First-principles data

formula  symmetry  system  method  remark  result  measured
titanium molybdenum tantalum silicide TiMo2TaSi4  Pmm2  +2.4% (100) biaxial strain  sX-LDA  -  calculated E_gap 0.00 eV  -
C16H11ClO  P1  +0.75% [010] uniaxial strain  r2SCAN+D3(BJ)  -  cell parameter a 3.820 Å; b 6.479 Å; c-axis length 12.05 Å; crystallographic density Dx 1.469 g/cm^3; average nearest-neighbour interatomic distance 1.168 Å; shortest O–neighbor distance in the first coordination shell 1.226 Å  C16H11ClO (P1): a = 3.865, b = 6.523, c = 12.17 Å (single crystal, 100 K, single-crystal X-ray diffraction, on the paper's own axes)
Ag2Cu2TiS4  I-42m  -  PBEsol  -  mean atomic volume 19.0 Å3/atom  -
CaScAl6  P4/mmm  -  WC  -  density of states N(E) averaged over approximately EF ± 0.2 eV 0.355 states/eV per atom  -
YbCo2Ga2 intermetallic  I4/mmm  biaxially strained by -3% in the (001) plane, cell otherwise fixed  HSE06  -  calculated E_gap 0.00 eV  -
Sc6IrCo  I4/mmm  -  PBEsol  -  mean atomic volume 20.0 Å3/atom  -
ordered Si0.5Sn0.5  P3m1  biaxially strained by -2.25% in the (0001) plane, cell otherwise fixed  PBEsol  -  electron effective mass 0.26 m_e  -
palladium lead arsenide Pd5PbAs  P4/mmm  -2.4% (001) biaxial strain  PBEsol  doubtful  density of states N(E) averaged over approximately EF ± 0.2 eV 0.344 states/eV per atom; strain energy Es 13.35 meV atom⁻¹  -